Mo2STe3 (space group P-3m1), -2% biaxial strain in the (0001) plane
functional: rVV10
remark: without LO-TO splitting
highest-frequency Γ mode without LO–TO splitting: 384 cm^-1

NbIrSi (space group F4̄3m)
functional: GGA-PBEsol
B_0: 220 GPa

MgTiGa₂ (space group P4/mmm), -0.8% [001] uniaxial strain
functional: GGA-PBEsol
remark: without LO-TO splitting
highest-frequency Γ mode without LO–TO splitting: 325 cm^-1

Ga4Al2SbAs5 (space group C2)
functional: r²SCAN
atomic volume: 19.5 Å^3/atom

Ca2ZnF6 (space group P-3m1)
functional: GGA-PBEsol
conduction-band effective mass: 0.53 m₀

Hf2Ti3VIn2C2 (space group Fmmm)
functional: SevenNet-0 (machine-learned potential)
atomic volume: 16.0 Å^3/atom

LaCu₄In (space group F4̄3m)
functional: vdW-DF3-opt1
softest optical mode frequency at q = 0 (negative if unstable): 102.6 cm^-1

cadmium indate (space group P4̄2m)
functional: B3LYP
softest optical mode frequency at q = 0 (negative if unstable): 81.86 cm^-1

ScAg₂In (space group Fm3̄m)
functional: SCAN
atomic volume: 18.9 Å^3/atom
measured: volume = 18.97 Å³/atom (diffraction)

LaCuS₂ (space group P3m1)
functional: PET-OMAD-S (machine-learned potential)
atomic volume: 21.6 Å^3/atom
measured: LaCuS2 (P21/c): volume = 20.86 Å³/atom (diffraction)

RhPt (space group R3̄m)
functional: r²SCAN
phonon-limited in-plane resistivity ρ_ab at 300 K: 8.491 μΩ-cm
phonon-limited electrical resistivity ρ_c at 300 K: 7.037 μΩ-cm
electron-phonon coupling strength λ: 0.507
electron mean free path λ (300 K): 5.345 nm

NbSnS₂Se₂ (space group P6̄m2), pressure: 1.5 GPa
functional: HSE06+D3(BJ)
electronic DOS in a window of about ±0.2 eV centered on the Fermi energy: 0.421 states/eV per atom

TlSe-type InGaTe2 (space group I4/mcm), at 1 GPa
functional: r²SCAN+rVV10
atomic volume: 28.8 Å^3/atom

NbPdGa (space group Fmm2)
functional: SG4
electronic DOS in a window of about ±0.4 eV centered on the Fermi energy: 0.418 states/eV per atom

MgCO3 (space group P321), +2% uniaxial strain along [0001]
functional: GGA-PBEsol
softest optical mode frequency at q = 0 (negative if unstable): 123.5 cm^-1
average lattice thermal conductivity at 300 K: 8.191 W/mK
κ_ph(300 K) perpendicular to the c axis: 8.598 W/mK
lattice thermal conductivity in the c direction at 300 K: 7.378 W/mK
mean κ_lat of the monoisotopic crystal at T = 300 K: 8.266 W/mK
measured: unstrained MgCO3 (magnesite, R-3c): thermal conductivity = 5.82 W/(m K) (298 K, natural)

BaPdS₂O₆ (space group C2/c)
functional: GGA-PBEsol
E_f: -1.57 eV atom⁻¹